First-principles data

We ran DFT-PBE on KYGa2Sb2 (Pmm2) and found that its formation energy is -0.37 eV atom⁻¹.
When SrAg<sub>2</sub>Si<sub>2</sub> (I4/mmm, #139) ((001) in-plane biaxial strain of +2%, no out-of-plane cell relaxation) is calculated with DFT-PBEsol, the average nearest-neighbour interatomic distance is 2.663 Å, the smallest first-neighbour distance of strontium is 3.345 Å and the maximum first-shell Sr–neighbour separation r<sub>max</sub> is 3.409 Å.
We ran DFT-PBE on BaSrZr<sub>2</sub>O<sub>6</sub> (Amm2, #38) (relaxed from orthorhombic Amm2) and found that its calculated band gap E<sub>g</sub> is 3.22 eV.
When Ti<sub>3</sub>Nb<sub>3</sub>Al<sub>2</sub>C<sub>4</sub> (P-3m1, #164) ((0001)-plane biaxial strain: +1%) is calculated with DFT-PBEsol, the mean atomic volume is 13.0 Å^3/atom.
We ran PBE+SOC on MoIr (R-3m, #166) ((0001)-plane biaxial strain: +3%) and found that its density of states within about 0.2 eV of the Fermi energy is 0.840 states/eV per atom and its average band velocity magnitude at E<sub>F</sub> is 5.771 10⁵ m/s.
We ran DFT-PBEsol on dicalcium silicide (P6<sub>3</sub>/mmc, #194) and found that its formation energy is -0.45 eV atom⁻¹. Experiment gives Ca2Si (Pnma) a formation enthalpy of -168 kJ/mol (powder, 298 K, Knudsen effusion mass spectrometry and microbalance).
When Ge<sub>3</sub>Si<sub>5</sub> (Cmm2, #35) (uniaxial strain ∥ [010]: +1.6%) is calculated with DFT-r2SCAN, the lowest zone-centre optic mode frequency (negative when imaginary) is 99.43 cm-1.
We ran DFT-PBEsol on Fe2PtPd (P4/mmm) (remark: without LO-TO splitting) and found that its ω<sub>max</sub>(Γ) is 248 cm-1.
We ran DFT-PBE on K2CdSe2O6 (R-3m) (-0.5% biaxial strain in the (0001) plane) (remark: without LO-TO splitting) and found that its ω<sub>max</sub>(Γ) is 778 cm-1.
We ran MACE-MPA-0 (machine-learned potential) on Sc2BiO4I (P4/mmm) and found that its lowest zone-centre optic mode frequency (negative when imaginary) is -25.76 cm-1.
When CuInSe2 (P-4m2) (at 2 GPa) is calculated with PBEsol0, the calculated band gap E<sub>g</sub> is 0.79 eV. Experiment gives CuInSe2 (phase not stated) at ambient pressure a band gap of 1.01 eV (77 K, electroreflectance).
When silver chromium disulfide (R3m, #160) is calculated with HSE03, the net magnetic moment μ is 0.75 μB per atom.